Computed values

EAM (force field) gives Ti in R-3m a volume of 18 Å³/atom. In experiments on Ti (P63/mmc), the volume is 17.66 Å³/atom (diffraction).
PBEsol gives the (100) surface of MgAg3ZnGa in P21/m (7.4 Å film) a theoretical band gap of 0.0 eV.
PBEsol gives the (10-11) surface of μ-W6Fe7 (4.0 Å film) a density of states within about 0.2 eV of the Fermi level of 1.232 states/eV per atom, a spin polarisation near the Fermi level of -5.44 % and a largest spin moment on one atom of 2.353 μB.
HISS predicts that a 2D sheet of Ga4TeSeS2 in Pm (3 layers) (remark: doubtful) has an ionization potential of 5.6 eV.
HSE06 predicts that a neutral indium vacancy (site 1 of 5) in In7GaSb8 in Pmm2 (32-atom cell, from the pure elements) (remark: doubtful: it includes the strain energy of another functional's geometry) has a formation energy of 3.2 eV.
HSEsol+SOC gives Cs2KInCl6 in Fm-3m a theoretical band gap of 4.9 eV.
rev-vdW-DF2 gives BiSbTe3 in R3m a volume of 34 Å³/atom.
PBEsol predicts that Sr3As2 in Immm has a shear modulus (Hill average) of 11.00 GPa, a Young's modulus (Hill average) of 29.07 GPa, a Poisson's ratio (Hill average) of 0.321, a longitudinal speed of sound in a polycrystal of 3.444 km/s, a transverse speed of sound in a polycrystal of 1.768 km/s and an elastic Debye temperature of 173.9 K.
HSE06 predicts that the (010) surface of Tl2Se3 in C2/c (6.3 Å film) has a theoretical band gap of 1.4 eV.
PBEsol gives the (110) surface of SrSbS2I in P21/m (16.8 Å film) an ionization potential of 5.8 eV.
PBEsol gives the (001) surface of NaRuPb2O6 in P21/c (8.1 Å film) (remark: doubtful: the cells may differ in a second way, such as a distortion that only some of them made, so their differences needn't come from the stated change) a magnetic moment of 0.1 μB/atom.
HSE12s predicts that the (100) surface of AlB2PAs2 in Imm2 (8.8 Å film) has an ionization potential of 5.9 eV.
MS1 gives platinum incorporated on the niobium sublattice in NbO in Pm-3m (1 in 12) a density of states within about 0.4 eV of the Fermi level of 0.385 states/eV per atom.
HSE06+D3 gives a 2D sheet of ZrSe2Cl2 in C2/m (1 layer) a theoretical smallest direct gap of 2.441 eV.
HSE06 predicts that a neutral Mn-on-Ga antisite in Mn4ZnGaC2 in P-6m2 (32-atom cell) has a density of states within about 0.4 eV of the Fermi level of 0.254 states/eV per atom, a spin polarisation near the Fermi level of -6.57 %, a net spin moment of the cell of 48.09 μB and a largest spin moment on one atom of 4.112 μB.
MACE-MPA-0 (machine-learned potential) gives Se substituting for Br (site 2 of 3) in CuFeBr3I in P1 (1 in 12) a substitution energy of 1.1 eV.